Simulation summary

| Compound | Space group | Functional | Remark | Result | experiment |
|---|---|---|---|---|---|
| NbAg2Au8 | C2/m, no. 12 | r²SCAN | - | plasma frequency 2.71 eV; rms Fermi velocity 3.89 ×10⁵ m/s; resistivity times mean free path 28.9 ×10⁻¹⁶ Ω m²; lowest plasma frequency 2.09 eV; highest plasma frequency 3.10 eV; resistivity times mean free path along best axis 21.9 ×10⁻¹⁶ Ω m² | - |
| La2CuZn | P4/mmm, no. 123 | r²SCAN | - | reflectance (450 nm) 55 %; reflectance (550 nm) 58 %; reflectance (633 nm) 56 %; reflectance (650 nm) 57 % | - |
| Ba2RuH6 | Fm-3m, no. 225 | r²SCAN | - | electron density of states mass 3.8 m_e; effective density of conduction states at 300 K 1.8e+20 per cm³; distance to the next conduction band 0.64 eV; hole mass 6.2 m_e; hole density of states mass 12 m_e; effective density of valence states at 300 K 1.1e+21 per cm³ | - |
| MgCo3MnO8 | C2, no. 5 | r2SCAN+U shifted to the HSE06 gap | - | refractive index at 589 nm (perpendicular to the ab plane) 2.26; refractive index at 589 nm (at 5° from b) 2.73; refractive index at 589 nm (at 5° from a) 2.80 | - |
| Fr2VSe2S | C2/m, no. 12 | r2SCAN+rVV10 | - | electron mass (at 18° from the normal to the ab plane) 3.4 m_e; electron mass (at 18° from a) 7.1 m_e; electron mass (along b) 14 m_e | - |
| Ra2MnAs2 | Ibam, no. 72 | r2SCAN+rVV10 | - | electron mass (along c) 0.26 m_e; electron mass (along b) 0.78 m_e; electron mass (along a) 0.79 m_e | - |
| magnesium scandium sulfide thiospinel | - | GW (G₀W₀@r2SCAN) | - | computed band gap 3.38 eV | band gap 3.0 eV (powder, 300 K, optical) |
| La2MgRh3Sn4 | P-4m2, no. 115 | r²SCAN | - | electrons per atom (filled shells, Sn 5s) 1.4; band centre from the Fermi level (filled shells, Sn 5s) -7.69 eV; electrons per atom (filled shells, Sn 5p) 2.8; band centre from the Fermi level (filled shells, Sn 5p) -2.69 eV | - |
| LaAg3P2S8 | C2/c, no. 15 | r²SCAN | - | mean electron effective mass 1.20 electron masses | - |
| In12Ga7Sn | R-3, no. 148 | r²SCAN | - | plasma frequency 6.03 eV; rms Fermi velocity 8.75 ×10⁵ m/s; resistivity times mean free path 12.7 ×10⁻¹⁶ Ω m²; lowest plasma frequency 5.96 eV; highest plasma frequency 6.15 eV; resistivity times mean free path along best axis 12.4 ×10⁻¹⁶ Ω m² | - |
| KAuI3 | P21/c, no. 14 | r2SCAN+rVV10 | - | field gradient Vzz (K) 0.31 ×10²¹ V/m²; field gradient's asymmetry (K) 0.94; quadrupole coupling size (K) 0.453 MHz; highest NQR line (K) 0.258 MHz | - |
| Ca3DySb3 | Cc, no. 9 | r2SCAN+rVV10 | - | mean Bader charge (Ca) 1.38 e; mean Bader charge (Dy) 1.60 e; mean Bader charge (Sb) -1.91 e | - |
| La2Pt2Ga | Cmmm, no. 65 | r²SCAN | - | interband ε2 (0.5 eV) 51; interband ε2 (0.75 eV) 32; interband ε2 (1 eV) 27; interband ε2 (1.25 eV) 27; interband ε2 (1.5 eV) 24; interband ε2 (2 eV) 14 | - |
| BaMg3Rh2 | P6/mmm, no. 191 | r²SCAN | - | resistivity times mean free path along worst axis 36.5 ×10⁻¹⁶ Ω m² | - |
| Cs2SnI2Br4 | I4/mmm | HSE | - | computed least direct gap 1.55 eV; computed band gap with spin-orbit coupling 1.35 eV; computed least direct gap with spin-orbit coupling 1.35 eV | Cs2SnI2Br4 (alloy, Fm-3m): band gap 1.63 eV (film, from diffuse reflectance spectra), optical gap 1.63 eV (film, UV-vis-NIR absorption edge) |
| BaPtSb | I41md, no. 109 | r2SCAN+rVV10 | - | states at Fermi level with spin-orbit coupling 0.50 per eV per atom | - |
| SrLaAuTeSe2 | Cmcm, no. 63 | r2SCAN + spin-orbit coupling | - | valence spin splitting 0.00 meV; valence spin splitting coefficient α 0.00 eV Å; conduction spin splitting 0.00 meV; conduction spin splitting coefficient α 0.00 eV Å | - |
| CsCeAuTe3 | Cmcm, no. 63 | r2SCAN+rVV10 | - | distance to the next valence band 0.12 eV | - |
| 1T-molybdenum disulfide | P-3m1, no. 164 | HSE | - | computed band gap 0.00 eV | - |
| Ba2Zn3GaSn4 | P-4m2, no. 115 | r²SCAN | - | volume 26.0 Å³ per atom | - |
| Au3Al | C2/m, no. 12 | r²SCAN | - | mean interband ε2 from 800 to 2500 nm 33 | - |
| Ca2MgZn9 | R-3m | r²SCAN | - | absorption of a small sphere in water (400 to 700 nm) 15 μm²/μm³; absorption of a small sphere in water (700 to 1350 nm) 2.6 μm²/μm³ | - |
| La2ZrPt3Si4 | P-4m2 | r²SCAN | - | interband ε2 (0.5 eV) 32; interband ε2 (0.75 eV) 26; interband ε2 (1 eV) 28; interband ε2 (1.25 eV) 23; interband ε2 (1.5 eV) 22; interband ε2 (2 eV) 18 | - |
| NaAtO2F2 | Cmcm, no. 63 | r²SCAN | - | electron density of states mass 3.0 m_e; effective density of conduction states at 300 K 1.3e+20 per cm³; distance to the next conduction band 0.10 eV; hole mass 2.3 m_e; hole density of states mass 15 m_e; effective density of valence states at 300 K 1.5e+21 per cm³ | - |
| MgRh6SiSb3 | P-6m2 | r²SCAN | - | states at Fermi level with spin-orbit coupling 0.37 per eV per atom | - |
| Rb2Sc2HfTe6 | C2/m, no. 12 | r2SCAN+rVV10 | - | field gradient Vzz (Rb) -4.02 ×10²¹ V/m²; field gradient's asymmetry (Rb) 0.04; quadrupole coupling size (Rb) 13.0 MHz; highest NQR line (Rb) 6.48 MHz; field gradient Vzz (Sc) -0.68 ×10²¹ V/m²; field gradient's asymmetry (Sc) 0.13 | - |
| LiTa3Ir4Sb4 | I-42m | r²SCAN | - | hole mass (in the ab plane) 0.88 m_e; hole mass (along c) 1.3 m_e | - |
| Ca3Rh2Ga4 | C2/m | r²SCAN | - | resistivity times mean free path along worst axis 37.9 ×10⁻¹⁶ Ω m² | - |
| MgAg6Al | P-6m2, no. 187 | r²SCAN | metallic, and in good metals electrons carry most of the heat | electronic thermal conductivity by Wiedemann Franz at 300 K 110 W/(m K); bulk over shear modulus 4.12; longitudinal sound speed 3.93 km/s; transverse sound speed 1.68 km/s; mean sound speed 1.90 km/s; Debye temperature 220 K; minimum lattice thermal conductivity 0.61 W/(m K) | - |
| ordered LaPdSb0.5P0.5 | P-6m2, no. 187 | r²SCAN | - | states at Fermi level with spin-orbit coupling 0.28 per eV per atom | - |
| La3BC2F2 | Pnma, no. 62 | r²SCAN | - | field gradient Vzz (B) -2.21 ×10²¹ V/m²; field gradient's asymmetry (B) 0.28; quadrupole coupling size (B) 2.17 MHz; highest NQR line (B) 1.10 MHz | - |
| ordered Ti2Te2.5S0.5 | C2/m, no. 12 | r²SCAN | - | elastic constant (C11) 96.7 GPa; elastic constant (C12) 18.7 GPa; elastic constant (C13) 19.5 GPa; elastic constant (C22) 120 GPa; elastic constant (C23) 38.6 GPa; elastic constant (C33) 109 GPa | - |